DFT results

formula; symmetry; system; method; result; experiment
MgO (magnesium monoxide); R-3m; +1.5% biaxial strain in the (0001) plane, other dimensions held; PBEsol; theoretical E_g^dir 3.696 eV; unstrained MgO (rock salt, Fm-3m): band gap = 7.83 eV
AlB5N5P; Cm; -; PBE+D3(BJ); volume per atom 11.9 A^3/atom; -
BaFe2ZrO6; P4/mmm; -; PBEsol; volume per atom 10.7 A^3/atom; -
CdCu3O4; Pm-3m; -; revPBE; density of states within about 0.2 eV of the Fermi energy 0.755 states/eV per atom; -